Simulation summary

compound & symmetry & case & functional & remark & result & observed \\
\hline
HfO$_7$Sr$_3$Ti & I4mm, tetragonal & under biaxial strain of +2.25% in the (110) plane & r2SCAN & - & a-axis length 4.034 angstrom; lattice parameter c 21.04 angstrom; volumetric mass density 5.835 g/cm³; mean NN distance 2.161 angstrom; minimum first-shell distance around Ti 1.943 angstrom; largest Ti–ligand distance in the first coordination shell 2.017 angstrom & - \\
AgAu$_3$Pd$_{20}$ & I4/mmm, tetragonal & - & r2SCAN & - & a-axis length 5.565 angstrom; lattice parameter c 23.75 angstrom; volumetric mass density 12.76 g/cm³; mean NN distance 2.762 angstrom; minimum first-shell distance around Ag 2.783 angstrom; largest Ag–ligand distance in the first coordination shell 2.851 angstrom & - \\
Ba$_2$LaO$_6$Ta & P2$_1$/c, monoclinic & - & HSE06 & - & a-axis length 6.135 angstrom; unit cell dimension b 6.092 angstrom; lattice parameter c 10.52 angstrom; volumetric mass density 7.131 g/cm³; mean NN distance 2.177 angstrom; interaxial angle β in the conventional cell 125.1 degrees & - \\
AlNi$_3$Pd$_3$Ti$_5$ & Imm2, orthorhombic & at 9 GPa & r2SCAN & - & a-axis length 4.048 angstrom; unit cell dimension b 11.90 angstrom; lattice parameter c 6.743 angstrom; volumetric mass density 7.785 g/cm³; mean NN distance 2.542 angstrom; minimum first-shell distance around Al 2.482 angstrom & - \\
BiFSrZn & P4/nmm, tetragonal & under biaxial strain of +1% in the (001) plane & r2SCAN & - & a-axis length 4.412 angstrom; lattice parameter c 9.437 angstrom; volumetric mass density 6.887 g/cm³; mean NN distance 2.674 angstrom; minimum first-shell distance around Sr 2.537 angstrom; largest Sr–ligand distance in the first coordination shell 2.537 angstrom & - \\
C$_{31}$H$_{19}$N$_3$ & Cc, monoclinic & at 3 GPa & rVV10 & - & a-axis length 16.01 angstrom; unit cell dimension b 13.78 angstrom; lattice parameter c 8.356 angstrom; volumetric mass density 1.572 g/cm³; mean NN distance 1.166 angstrom; minimum first-shell distance around H 1.082 angstrom & - \\
OsCl$_4$ (osmium(IV) chloride) & Cmmm, orthorhombic & under biaxial strain of -1% in the (001) plane & HSE06+D3 & - & a-axis length 7.996 angstrom; unit cell dimension b 8.629 angstrom; lattice parameter c 3.589 angstrom; volumetric mass density 4.454 g/cm³; mean NN distance 2.301 angstrom; minimum first-shell distance around Cl 2.251 angstrom & OsCl4 (Cmmm): a = 7.929, b = 8.326, c = 3.56 Å (experimental cell quoted from Inorg. Chem. 16, on the paper's own axes); unstrained OsCl4 (cubic, P4332): density 4.38 g/cm³ \\
SeSn$_3$Te$_2$ & C2/c, monoclinic & - & r2SCAN & - & a-axis length 7.633 angstrom; unit cell dimension b 13.34 angstrom; lattice parameter c 7.672 angstrom; volumetric mass density 6.230 g/cm³; mean NN distance 3.055 angstrom; interaxial angle β in the conventional cell 109.6 degrees & - \\
ordered K$_{0.5}$Na$_{0.5}$AlGe & P4mm, tetragonal & - & PBEsol & - & a-axis length 4.216 angstrom; lattice parameter c 7.923 angstrom; volumetric mass density 3.081 g/cm³; mean NN distance 2.816 angstrom; minimum first-shell distance around Al 2.615 angstrom; largest Al–ligand distance in the first coordination shell 2.631 angstrom & - \\
C$_2$N$_3$Ti$_8$ & C2/m, monoclinic & under biaxial strain of +0.75% in the (001) plane & r2SCAN & - & a-axis length 10.57 angstrom; unit cell dimension b 6.095 angstrom; lattice parameter c 5.165 angstrom; volumetric mass density 4.774 g/cm³; mean NN distance 2.093 angstrom; minimum first-shell distance around N 2.083 angstrom & - \\
BiBrCaSe$_2$ & C2/m, monoclinic & under biaxial strain of -0.75% in the (001) plane & r2SCAN & - & a-axis length 13.84 angstrom; unit cell dimension b 4.145 angstrom; lattice parameter c 10.61 angstrom; volumetric mass density 5.318 g/cm³; mean NN distance 2.809 angstrom; minimum first-shell distance around Se 2.725 angstrom & - \\
PSb$_3$Ti & Pm, monoclinic & uniaxial strain ∥ [010]: +1% & r2SCAN & - & a-axis length 6.136 angstrom; unit cell dimension b 3.300 angstrom; lattice parameter c 6.499 angstrom; volumetric mass density 6.094 g/cm³; mean NN distance 2.657 angstrom; minimum first-shell distance around P 2.442 angstrom & - \\
ordered Cd$_{0.375}$Hg$_{0.25}$Zn$_{0.375}$S & P3m1, trigonal & uniaxial strain ∥ [0001]: -0.5% & r2SCAN & - & a-axis length 4.024 angstrom; lattice parameter c 26.56 angstrom; volumetric mass density 5.309 g/cm³; mean NN distance 2.434 angstrom; minimum first-shell distance around Zn 2.317 angstrom; largest Zn–ligand distance in the first coordination shell 2.423 angstrom & - \\
ordered Sn$_{0.75}$Si$_{0.75}$Ge$_{0.5}$C & P3m1, trigonal & at 4 GPa & r2SCAN+rVV10 & - & a-axis length 3.319 angstrom; lattice parameter c 20.18 angstrom; volumetric mass density 5.466 g/cm³; mean NN distance 2.047 angstrom; minimum first-shell distance around Sn 2.069 angstrom; largest Sn–ligand distance in the first coordination shell 2.241 angstrom & - \\
AsBaCo$_2$Ga & Cmme, orthorhombic & FM state & PBEsol & - & a-axis length 5.664 angstrom; unit cell dimension b 12.02 angstrom; lattice parameter c 11.22 angstrom; volumetric mass density 6.951 g/cm³; mean NN distance 2.503 angstrom & - \\
AlKSe$_2$ & I-42d, tetragonal & at 8 GPa & HSE06 & - & a-axis length 7.044 angstrom; lattice parameter c 7.529 angstrom; volumetric mass density 3.983 g/cm³; mean NN distance 2.514 angstrom; minimum first-shell distance around K 3.057 angstrom; largest K–ligand distance in the first coordination shell 3.057 angstrom & - \\
Fe$_3$B (triiron boride) & Pnma, orthorhombic & - & PBEsol & - & a-axis length 5.245 angstrom; unit cell dimension b 6.522 angstrom; lattice parameter c 4.320 angstrom; volumetric mass density 8.016 g/cm³; mean NN distance 2.044 angstrom; minimum first-shell distance around Fe 2.031 angstrom & a = 5.43, b = 6.66, c = 4.45 Å (polycrystal, X-ray and electron diffraction, on the paper's own axes); Fe3B (tetragonal, I-4): density 7.3 g/cm³ (theoretical density) \\
MgCd3STe3 & P3m1 & - & HSE06 & - & a-axis length 4.489 angstrom; lattice parameter c 14.70 angstrom; volumetric mass density 5.025 g/cm³; mean NN distance 2.715 angstrom & - \\
C3H3BrN2O3 & P21/m & +1% biaxial strain in the (001) plane & HSE06+D3 & - & a-axis length 6.900 angstrom; unit cell dimension b 6.455 angstrom; lattice parameter c 7.020 angstrom; volumetric mass density 2.165 g/cm³; mean NN distance 1.270 angstrom; minimum first-shell distance around N 1.221 angstrom & - \\
ordered Sr$_{0.5}$Ca$_{0.5}$PbTe$_2$ & P2/m, monoclinic & - & HSE06 & - & a-axis length 8.006 angstrom; unit cell dimension b 4.621 angstrom; lattice parameter c 8.040 angstrom; volumetric mass density 6.227 g/cm³; mean NN distance 3.257 angstrom & - \\
AgAlF$_6$ & R-3, rhombohedral & - & r2SCAN & - & a-axis length 4.899 angstrom; lattice parameter c 13.53 angstrom; volumetric mass density 4.406 g/cm³; mean NN distance 1.842 angstrom & - \\
CMo$_2$N$_3$Ta$_2$ & P3m1, trigonal & uniaxial strain ∥ [0001]: +0.5% & r2SCAN & - & a-axis length 2.906 angstrom; lattice parameter c 11.59 angstrom; volumetric mass density 11.90 g/cm³; mean NN distance 2.199 angstrom; minimum first-shell distance around C 2.177 angstrom; largest C–ligand distance in the first coordination shell 2.241 angstrom & - \\
GeNi$_3$Pt$_3$Si$_2$ & I-4m2, tetragonal & at 8 GPa & r2SCAN & - & a-axis length 3.751 angstrom; lattice parameter c 17.67 angstrom; volumetric mass density 11.89 g/cm³; mean NN distance 2.354 angstrom; minimum first-shell distance around Ni 2.326 angstrom; largest Ni–ligand distance in the first coordination shell 2.817 angstrom & - \\
GeIn$_2$O$_6$Zn & R3, rhombohedral & uniaxial strain ∥ [0001]: -2.4% & HSE06 & - & a-axis length 5.295 angstrom; lattice parameter c 13.66 angstrom; volumetric mass density 6.962 g/cm³; mean NN distance 1.958 angstrom; minimum first-shell distance around In 2.106 angstrom; largest In–ligand distance in the first coordination shell 2.243 angstrom & - \\
InRh$_2$Ta$_2$ & I4/mmm, tetragonal & - & r2SCAN & - & a-axis length 3.132 angstrom; lattice parameter c 17.21 angstrom; volumetric mass density 13.43 g/cm³; mean NN distance 2.717 angstrom & - \\
BaCaPb4 & Pnma & - & r2SCAN & - & a-axis length 9.520 angstrom; unit cell dimension b 7.253 angstrom; lattice parameter c 11.80 angstrom; volumetric mass density 8.206 g/cm³; mean NN distance 3.220 angstrom; minimum first-shell distance around Ca 3.204 angstrom & - \\
At$_2$CIn$_2$ & P-3m1, trigonal & - & r2SCAN+D3(BJ) & - & a-axis length 3.803 angstrom; lattice parameter c 10.50 angstrom; volumetric mass density 8.356 g/cm³; mean NN distance 2.754 angstrom & - \\
ordered SrZn$_2$Ge$_{0.5}$Si$_{1.5}$ & P-4m2, tetragonal & under biaxial strain of +2% in the (001) plane & r2SCAN & - & a-axis length 4.387 angstrom; lattice parameter c 10.37 angstrom; volumetric mass density 4.939 g/cm³; mean NN distance 2.676 angstrom; minimum first-shell distance around Ge 2.598 angstrom; largest Ge–ligand distance in the first coordination shell 2.598 angstrom & - \\
Br$_2$ClCs$_2$IPt & Pm, monoclinic & - & HSE06 & - & a-axis length 7.884 angstrom; unit cell dimension b 4.983 angstrom; lattice parameter c 7.890 angstrom; volumetric mass density 4.217 g/cm³; mean NN distance 2.769 angstrom; interaxial angle β in the conventional cell 95.76 degrees & - \\
elpasolite Cs$_2$F$_6$GaK & - & - & r2SCAN & doubtful & a-axis length 8.979 angstrom & - \\
Ir$_3$O$_8$Ru & Immm, orthorhombic & - & r2SCAN & - & a-axis length 6.324 angstrom; unit cell dimension b 6.364 angstrom; lattice parameter c 6.367 angstrom; volumetric mass density 10.44 g/cm³; mean NN distance 1.961 angstrom & - \\
In$_2$S$_8$Zn$_5$ & I-4m2, tetragonal & uniaxial strain ∥ [110]: -0.8% & HSE06 & - & a-axis length 7.709 angstrom; lattice parameter c 11.04 angstrom; volumetric mass density 4.115 g/cm³; mean NN distance 2.344 angstrom; minimum first-shell distance around S 2.311 angstrom; largest S–ligand distance in the first coordination shell 2.509 angstrom & - \\